Calculated properties

Compound & Space group & Method & Mean atomic volume [Å³/atom] & measured \\
\hline
Al4Sb3P & P-43m & GGA-PBE & 28 & - \\
Zn3CdS4 & P-43m & GGA-PBEsol & 20 & - \\
hexagonal WS$_2$ & P6$_3$/mmc & PBE+D3(BJ) & 17 & volume = 17.68 Å³/atom (diffraction) \\
orthorhombic Hf$_3$CN$_2$ & Immm & r²SCAN & 12 & - \\
tetragonal CoRuAl$_2$ & P4/mmm & SevenNet-0 (machine-learned potential) & 13 & - \\
rhombohedral Mg$_2$SnSiO$_6$ & R3 & r²SCAN & 10 & - \\
wurtzite InP & P6$_3$mc & GGA-PBE & 26 & InP (F-43m): volume = 25.03 Å³/atom (diffraction) \\
orthorhombic TiNiSi$_2$ & Pmn2$_1$ & PET-MAD-S 1.6 (machine-learned potential) & 13 & - \\